{"formula": "hafnium zirconium titanium sulfide HfZr2TiS8", "sg": "Amm2", "xc": "SevenNet-l3i5 (machine-learned potential)", "formation energy [eV atom⁻¹]": -1.35}
{"formula": "B4N3Sb", "sg": "Pmm2", "xc": "PET-OMAD-S (machine-learned potential)", "formation energy [eV atom⁻¹]": -0.17}
{"formula": "yttrium manganese cobalt oxide Y2MnCoO6", "sg": "P-6m2", "xc": "r2SCAN", "remark": "not the ground state; doubtful: it includes the strain energy of another functional's geometry", "formation energy [eV atom⁻¹]": -2.70}
{"formula": "GaS", "sg": "R-3m", "xc": "r2SCAN", "remark": "doubtful: it includes the strain energy of another functional's geometry", "formation energy [eV atom⁻¹]": -0.79, "experimental value": "GaS (P63/mmc): formation enthalpy -50 kcal/mol (298 K)"}
{"formula": "Ti2CN", "sg": "P-3m1", "xc": "LAK", "remark": "doubtful: it includes the strain energy of another functional's geometry", "formation energy [eV atom⁻¹]": -1.40}
{"formula": "Si2NbTa2C5", "sg": "Imm2", "xc": "PBE", "formation energy [eV atom⁻¹]": -0.05}
{"formula": "CuSbS2", "sg": "R-3m", "xc": "PBE", "formation energy [eV atom⁻¹]": -0.09, "experimental value": "CuSbS2 (Pnma): formation enthalpy -0.3288 eV/atom (powder, 298 K, EMF with a Cu+ solid electrolyte)"}
{"formula": "Mg3Pb5Se2Te6", "sg": "Cm", "xc": "r2SCAN+rVV10", "remark": "doubtful: it includes the strain energy of another functional's geometry", "formation energy [eV atom⁻¹]": -0.66}
{"formula": "In6AlSb5As2", "sg": "R3m", "xc": "revPBE", "formation energy [eV atom⁻¹]": -0.19}
{"formula": "YAu4In", "sg": "F-43m", "xc": "LDA", "formation energy [eV atom⁻¹]": -0.48}
{"formula": "yttrium manganese arsenide Y2Mn12As7", "sg": "P-3", "xc": "PBE", "formation energy [eV atom⁻¹]": -0.34}
{"formula": "GaAlBN3", "sg": "Cm", "xc": "LDA", "formation energy [eV atom⁻¹]": -0.81}